DFT results

Q: What does r2SCAN give for Ti₃GeO₈ (Amm2, no. 38)?
A: The lowest principal piezoelectric d coefficient (E ∥ polar axis) is -9.2 pC/N, the maximum thickness-shear electromechanical coupling coefficient k² is 10.9 %, the largest thin-film transverse piezoelectric coefficient e31,f is 3.28 C m⁻² and the maximum energy harvesting figure of merit e31,f²/ε is 16.6 GPa.

In experiments on Sn7Mn4Tm4 (I4/mmm), the volume is 21.54 Å³/atom (diffraction).
Q: What does r2SCAN give for Sn₇Mn₄Tm₄ (I4/mmm, no. 139)?
A: The mean atomic volume is 22.1 Å^3/atom.

Task: estimate the r2SCAN+rVV10 result for CdAs2 (I4122).
Answer: mean atomic volume 24.9 Å^3/atom

Q: What does r2SCAN with independent particles and r2SCANh's gap, at 589 nm give for Ti₂SrO₅ (Pnma, no. 62) (gap: own, wavelength: 589, thickness: 500)?
A: The refractive index at 589 nm (for photon energies below the direct gap) is 2.10 and the double refraction at 589 nm (if that is longer than the direct-gap wavelength) is 0.096.